{"compound": "Mg2FeH6", "space_group": "Fm-3m", "method": "PBEsol", "computed bandgap [eV]": 1.81}
{"compound": "InAu2Bi", "space_group": "Pmmn", "method": "PBEsol", "computed bandgap [eV]": 0.00}
{"compound": "RbTlZn2Sb2", "space_group": "P-3m1", "method": "HSE12", "computed bandgap [eV]": 0.85}
{"compound": "rhombohedral In2B3NSb4", "space_group": "R3m", "method": "r2SCAN", "computed bandgap [eV]": 0.00}
{"compound": "rhombohedral NbSnPtSe6", "space_group": "R3", "system": "1 GPa", "method": "r2SCAN+D3(BJ)", "computed bandgap [eV]": 0.00}
{"compound": "monoclinic arsenic monoselenide", "space_group": "P2_1/c", "system": "uniaxially strained by +2% along [010], zero transverse strain", "method": "HSE06+D3(BJ)", "computed bandgap [eV]": 1.89, "measured": "unstrained AsSe (amorphous): optical gap 1.55 eV (298 K, glass; edge at 15% transmission, 0.178 cm thick (absorption about 8 cm-1), optical transmission)"}
{"compound": "BaCa3S4", "space_group": "Cmmm", "method": "BLYP", "computed bandgap [eV]": 2.40}
{"compound": "MgC2", "space_group": "P42/mnm", "method": "rSCAN", "computed bandgap [eV]": 2.89}
{"compound": "rhombohedral KGdTe2", "space_group": "R-3m", "system": "+0.5% strain applied along the [1-100] axis", "method": "HSE06", "remark": "doubtful: the differences between the cells may be largely numerical noise or rounding", "computed bandgap [eV]": 1.66}
{"compound": "trigonal Pb2Hg2STe3", "space_group": "P3m1", "system": "in the Cd2Hg2STe3 lattice", "method": "HSE06", "computed bandgap [eV]": 0.29}
{"compound": "tetragonal Sr2ZrPt3Sb4", "space_group": "P-4m2", "system": "biaxial ε∥ = +1.2%, (001) plane", "method": "HSE06", "computed bandgap [eV]": 0.00}
{"compound": "orthorhombic MnCo3Pd", "space_group": "Imm2", "system": "biaxial ε∥ = -3.6%, (010) plane", "method": "PBEsol+DMFT", "computed bandgap [eV]": 0.00}
{"compound": "orthorhombic copper silver sulfide", "space_group": "Pnma", "method": "SCAN0", "computed bandgap [eV]": 2.12, "measured": "AgCuS (room-temperature orthorhombic (beta), Cmc21): band gap 0.9 eV (optical diffuse reflectance)"}
{"compound": "monoclinic C10H5F5Fe", "space_group": "P2_1/m", "system": "1 GPa", "method": "r2SCAN+rVV10", "computed bandgap [eV]": 3.10}
{"compound": "C3H6N8O6", "space_group": "P-1", "system": "at 1 GPa", "method": "r2SCAN+rVV10", "computed bandgap [eV]": 1.90}
{"compound": "Co2ZrSi2", "space_group": "I4/mmm", "system": "+3% biaxial strain in the (100) plane, other dimensions held", "method": "HSEsol", "computed bandgap [eV]": 0.00}
{"compound": "tetragonal silver orthothiophosphate", "space_group": "I-42m", "system": "-3% (001) biaxial strain, out-of-plane dimension fixed", "method": "HSE06", "computed bandgap [eV]": 2.35, "measured": "unstrained Ag3PS4 (Pmn21): band gap 2.43 eV (powder, diffuse reflectance)"}
{"compound": "AgCd2GaSe4", "space_group": "Cm", "method": "r2SCANh", "computed bandgap [eV]": 0.63, "measured": "AgCd2GaSe4 (Pmn21): band gap 1.7 eV (293 K, optical absorption edge)"}
{"compound": "monoclinic NbWCu2Al4", "space_group": "C2", "method": "PBEsol", "computed bandgap [eV]": 0.00}
{"compound": "monoclinic Ta4Te7S", "space_group": "Pm", "system": "biaxial ε∥ = +4.5%, (001) plane", "method": "LDA", "computed bandgap [eV]": 0.00}
{"compound": "orthorhombic BaLaNSe", "space_group": "Pca2_1", "method": "HSE06", "computed bandgap [eV]": 2.14}
{"compound": "orthorhombic Sn2C5Si", "space_group": "Pmm2", "method": "HSE06", "computed bandgap [eV]": 0.00}
{"compound": "monoclinic Ca4BiTe2Br", "space_group": "P2", "method": "r2SCANh", "computed bandgap [eV]": 1.80}
{"compound": "Pd6BiAs", "space_group": "R-3m", "system": "+1.5% uniaxial strain along [0001], other dimensions held", "method": "PBEsol", "computed bandgap [eV]": 0.00}
{"compound": "orthorhombic HfZr2CoNi2Al3", "space_group": "Amm2", "system": "biaxial ε∥ = +2%, (001) plane", "method": "r2SCAN", "computed bandgap [eV]": 0.00}
{"compound": "Cu2C2N2TeSe", "space_group": "P3m1", "method": "HSE06", "computed bandgap [eV]": 2.28}
{"compound": "cubic MgAuSb", "space_group": "F-43m", "system": "biaxial ε∥ = +2%, (001) plane", "method": "HSE06", "computed bandgap [eV]": 0.00}
{"compound": "hexagonal TiMoCo6", "space_group": "P-6m2", "system": "16 GPa", "method": "PBEsol", "computed bandgap [eV]": 0.00}
{"compound": "cubic TlSrF3", "space_group": "Pm-3m", "method": "HSE06", "remark": "doubtful: two programs disagree under PBEsol", "computed bandgap [eV]": 5.89}
{"compound": "hexagonal Sr2NiCu", "space_group": "P6_3/mmc", "method": "r2SCAN+rVV10", "computed bandgap [eV]": 0.00}
{"compound": "ZnSnGePAs", "space_group": "P1", "system": "+2% biaxial strain in the (001) plane", "method": "HSE03+SOC", "computed bandgap [eV]": 0.34}
{"compound": "rhombohedral B13C2", "space_group": "R-3m", "method": "HSE06", "computed bandgap [eV]": 0.00}